Calculated properties

| Compound | Space group | System | experiment | Functional | Result |
|---|---|---|---|---|---|
| orthorhombic Rb2SrCl4 | Pbam | (111) facet | - | r²SCAN | surface energy per unit area 0.24 J/m^2 |
| TaZn3 | Pm-3m | - | - | r²SCAN | compression modulus 146 GPa |
| TaAg2 | P6/mmm | (11-22) surface | - | r²SCAN | vacuum work function 4.40 eV |
| cubic Pd6Zn2B | Fm-3m | - | - | r²SCAN | formation enthalpy -0.41 eV/atom |
| wurtzite-derived Mg2PN3 | - | - | - | AFQMC on cohesion (with the RPA's size correction) | cohesive energy from auxiliary-field quantum Monte Carlo 4.652 eV/atom; relative correlation contribution to the cohesive energy 43 % |
| tetragonal ZrVGe | I4/mmm | - | - | r²SCAN | magnetic moment per atom 0.00 μ_B/atom |
| tetragonal CoGa2 | I4/mcm | - | - | the RPA on formation and cohesion (on r²SCAN's orbitals) | cohesive energy E_coh from ACFDT-RPA 3.37 eV/atom |
| cubic MnZrF6 | Fm-3m | - | - | HSE | calculated band gap 5.53 eV |
| B2 YIr | Pm-3m | - | formation enthalpy = -132 kJ/mol (powder, direct synthesis calorimetry at 1473 K) | the RPA on formation and cohesion (on r²SCAN's orbitals) | cohesive energy E_coh from ACFDT-RPA 6.60 eV/atom; RPA energy of formation ΔEf -0.837 eV/atom |
| orthorhombic Pt2S3 (platinum sesquisulfide) | Pmmn | (001) facet | - | r²SCAN+rVV10 | vacuum work function 4.54 eV |
| vuagnatite (CaAlSiO4(OH)) | - | - | - | HSE | calculated band gap 7.35 eV |
| Rb2ZrTe3 | P21/c | - | - | HSE | calculated minimum vertical gap between the valence and conduction bands 0.81 eV |
| CaBe2Ge2-type LaIr2Si2 | - | - | LaIr2Si2 (I4/mmm): volume = 17.18 Å³/atom (diffraction) | r²SCAN | cell volume per atom 17.6 Å³ per atom |
| trigonal ScHf3N2 | P-3m1 | - | - | r²SCAN | D_calc 10.79 g/cm^3; energy relative to competing phases 100 meV/atom; cohesive energy of the solid 6.79 eV/atom; D(EF) 0.79 per eV per atom |
| monoclinic ordered Na0.5Li0.5FeSn2O6 | C2 | - | - | r²SCAN+U | modulus of elasticity in shear 32 GPa; Young's modulus 84 GPa |
| K6Li2MnMo6O24·12H2O | R-3m | - | - | r²SCAN+U+rVV10 | formation enthalpy -1.62 eV/atom |
| Mn5Ga2B2 | Cmce | - | - | r²SCAN | cell volume per atom 11.5 Å³ per atom |
| monoclinic AgMgGaSe3 | Cm | - | - | r²SCAN | modulus of elasticity in shear 16 GPa; Young's modulus 45 GPa |
| tetragonal HfMn4Ni15 | P4/mmm | - | - | r²SCAN | cell volume per atom 11.5 Å³ per atom |
| 2H-WTe2 | P63/mmc | - | - | a photovoltaic cell's simulation (drift-diffusion, with HSE06's gap and AMSET on r²SCAN's bands) | optical-to-electrical conversion efficiency under 520 nm laser irradiation 20.2 %; J–V curve fill factor at a laser wavelength of 520 nm 77 %; short-circuit current per unit incident power under 520 nm laser illumination 419 mA/W; open-circuit voltage under 520 nm laser illumination 0.63 V |
| CaAl2Si2-type BaCd2As2 | P-3m1 | - | band gap = 0.4 eV (CaAl2Si2-type trigonal, ceramic, four-probe electrical resistivity versus temperature) | r²SCAN+rVV10 | calculated band gap 0.74 eV |
| β-tellurium trioxide | - | - | - | r²SCAN+rVV10 | compression modulus 119 GPa |
| orthorhombic ZrMnFe | Amm2 | - | - | r²SCAN | cell volume per atom 15.6 Å³ per atom |
| orthorhombic La3Pd4Zn4 | Immm | - | - | r²SCAN, harmonic | lowest zone-centre optical mode frequency calculated with r2SCAN (negative if imaginary) 47 cm⁻¹; largest vibrational wavenumber at the Brillouin-zone centre (r2SCAN, LO shift omitted) 186 cm⁻¹; lowest r2SCAN vibrational frequency among modes that double the unit cell (negative for an imaginary mode) 23 cm⁻¹; r2SCAN most negative phonon frequency (0 if no imaginary modes) 0 cm⁻¹; maximum phonon frequency (r2SCAN) 200 cm⁻¹; phonon DOS centroid (r2SCAN) 108 cm⁻¹ |
| Y2OSe2 | C2/m | - | - | diffusion Monte Carlo on cohesion (with LDA's fixed nodes, against r²SCAN) | DMC correction to the cohesive energy 0.17 eV/atom |
| monoclinic InRuO4 | P2_1/c | double counting: following, bands: r2scan, kelvin: 600 | - | r²SCAN+DMFT at 600 K, paramagnetic | largest long-lived local moment along one axis in paramagnetic DMFT 2.22 μ_B; max. local √⟨m_z²⟩ (DMFT) 2.576 μ_B |
| trigonal PbSiTe3 | P-31m | (0001) facet | - | r²SCAN+rVV10 | vacuum work function 5.40 eV |
| monoclinic NaMn16O32 | Pm | - | - | r²SCAN+U | modulus of elasticity in shear 49 GPa; Young's modulus 130 GPa |
| CuAl2-type iron digermanide | - | (101) facet | - | r²SCAN | vacuum work function 4.53 eV |
| monoclinic CaC5H2O4N2·H2O | P2_1/c | - | volume = 9.88 Å³/atom (295 K, diffraction) | r²SCAN | cell volume per atom 9.8 Å³ per atom |
| hexagonal Zr2AlN | P6_3/mmc | - | - | r²SCAN | compression modulus 151 GPa |
| monoclinic Al3BN4 | Cm | - | - | AFQMC on cohesion (against r²SCAN) | cohesive energy correction ΔE_coh from AFQMC 0.01 eV/atom |